DFT results

According to PET-OMat-S (machine-learned potential), NiPd4In (space group Cmmm) has a frequency of the lowest Γ-point optical mode (negative values denote imaginary frequencies) of 112.8 cm-1.
According to SevenNet-0 (machine-learned potential), NaBeBi (space group P4/nmm) has a formation enthalpy of 0.0 eV atom⁻¹.
According to MACE-MPA-0 (machine-learned potential), NiSnBiSb (space group Pm) has a formation enthalpy of 0.1 eV atom⁻¹.
According to N12, MgCu2GeSe4 (space group I-42m) has a frequency of the lowest Γ-point optical mode (negative values denote imaginary frequencies) of 55.69 cm-1.
According to EAM (force field), TiCu3Al8 (space group C222) (at 12 gigapascals) (remark: doubtful: it relaxed to a cell whose proportions differ from the given one's by over 8%) has an atomic volume of 14 Å³ per atom.
According to MACE-MPA-0 (machine-learned potential), YLuIn2O6 (space group P-3m1) has a K0 of 156 GPa.
According to DFT (PBEsol), Y3ScPt4Ag4 (space group Cm) (uniaxial strain ε = +1.2% along [100]) has an atomic volume of 19 Å³ per atom.
At the DFT (r2SCAN) level, HfZrTa4Mo2C6 (space group Pm) (ε_biax = +0.75% in the (010) plane) shows an atomic volume of 13 Å³ per atom.
At the r2SCAN+D3(BJ) level, Sr3Bi2Se6 (space group R-3m) (uniaxial strain ε = +2.4% along [1-100]) shows an average transverse strain of -0.727 %.
At the optB88-vdW level, ZnPbSn4N2 (space group P-6m2) shows an electronic DOS in a window of about ±0.2 eV centered on the Fermi energy of 0.333 states/eV per atom.
According to r2SCAN+D4, C16H2Br2F10N4 (space group P-1) (at 4 gigapascals) has an atomic volume of 10 Å³ per atom. Measurements on C16H2Br2F10N4 (P-1) at ambient pressure find a volume of 12.45 Å³/atom (100 K, diffraction).
At the HSEsol level, NbTi2SSe5 (space group P3m1) (ε_biax = +3% in the (0001) plane) shows a calculated bandgap energy of 0.0 eV.